First-principles data

At the r²SCAN+rVV10 level, ZnSiS in P3m1 shows an average volume per atom of 16.2 Å³ per atom.
At the r²SCAN level, cubic perovskite SrTaO3 in Pm-3m shows a calculated density of 8.021 g/cm^3, an average nearest-neighbor distance of 2.183 Å, a unit cell dimension a of 4.032 Å and a ⟨d⟩ from the Ta site to its 6 NNs of 2.016 Å. Experimentally, SrTaO3 (Pm-3m) has a = 4.05 Å (film, 74 nm, FFT of cross-sectional TEM image).